GFN1-xTB (tight binding) run on InAl3As4 (P-43m) finished: volume = 22.6 Å³/atom
DFT (PBE) run on niobium (Im-3m, #229), at 1.5 GPa finished: volume = 18.0 Å³/atom [experiment: Nb (Im-3m) at ambient pressure: volume 17.98 Å³/atom (diffraction)]
DFT (PBEsol) run on CsRb3F4 (cesium rubidium fluoride) (Pm-3m, #221) finished: volume = 23.3 Å³/atom
DFT (PBEsol) run on Y2AlN3 (P-3m1) finished: volume = 12.3 Å³/atom
DFT (PBEsol) run on CaF2-type platinum dialuminide finished: volume = 17.1 Å³/atom [experiment: volume 17.20 Å³/atom (diffraction)]
DFT (PBEsol) run on HfNiSi (hafnium nickel silicide) (F-43m, #216) finished: volume = 15.6 Å³/atom
DFT (PBEsol) run on Nb-Mo-Ru compound Nb2MoRu (P4/mmm, #123) finished: volume = 15.9 Å³/atom
optB86b-vdW run on antifluorite beryllium carbide finished: volume = 6.8 Å³/atom [experiment: volume 6.77 Å³/atom (diffraction)]
DFT (PBEsol) run on BeZnS2 (beryllium zinc sulfide) (P-4m2, #115), -3.6% uniaxial strain along [100] finished: volume = 16.3 Å³/atom
DFT (PBE) run on Nb-Mo compound NbMo (Pm-3m, #221) finished: volume = 16.8 Å³/atom
r2SCAN meta-GGA run on TlSe-type TlInS2 (I4/mcm) finished: volume = 26.1 Å³/atom [experiment: TlInS2 (P63/mmc): volume 23.63 Å³/atom (diffraction)]
DFT (PBEsol) run on NiAs-type PtSn, at 6 GPa finished: volume = 19.3 Å³/atom [experiment: PtSn (P63/mmc) at ambient pressure: volume 19.78 Å³/atom (diffraction)]
TPSS run on rock-salt scandium monosulfide (Fm-3m, #225), at 2.5 GPa finished: volume = 17.3 Å³/atom [experiment: ScS (Fm-3m) at ambient pressure: volume 17.23 Å³/atom (diffraction)]
DFT-LDA run on ZnSiN2 (P3m1), at 4.5 GPa finished: volume = 10.0 Å³/atom
PET-OMAD-S (machine-learned potential) run on Hf3TiC4 (hafnium titanium carbide) (Pm-3m, #221) finished: volume = 11.7 Å³/atom
DFT-LDA run on wurtzite aluminum phosphide (P63mc, #186) finished: volume = 20.0 Å³/atom
PET-OMAD-S (machine-learned potential) run on rock-salt sodium iodide finished: volume = 32.9 Å³/atom [experiment: volume 33.90 Å³/atom (diffraction)]
MS2 run on B1 barium selenide, at 2 GPa finished: volume = 34.7 Å³/atom [experiment: BaSe (Fm-3m) at ambient pressure: volume 35.94 Å³/atom (diffraction)]
PET-OMAD-S (machine-learned potential) run on SrCa (P4/mmm) finished: volume = 45.9 Å³/atom
DFT (PBEsol) run on ScGaAl2N4 (scandium gallium aluminum nitride) (I-4, #82) finished: volume = 11.6 Å³/atom
PET-OMat-S (machine-learned potential) run on As2BGa (R-3m, #166) finished: volume = 15.9 Å³/atom
PET-OMAD-S (machine-learned potential) run on PdAuSnSb (palladium gold tin antimonide) (P3m1, #156) finished: volume = 21.2 Å³/atom
DFT (PBEsol) run on Sc3AlN4 (scandium aluminum nitride) (I4/mmm, #139), +1% biaxial strain in the (001) plane finished: volume = 10.7 Å³/atom
Tersoff (force field) run on hexagonal gallium nitride, at 12 GPa finished: volume = 10.8 Å³/atom [experiment: GaN (P63mc) at ambient pressure: volume 11.52 Å³/atom (diffraction)]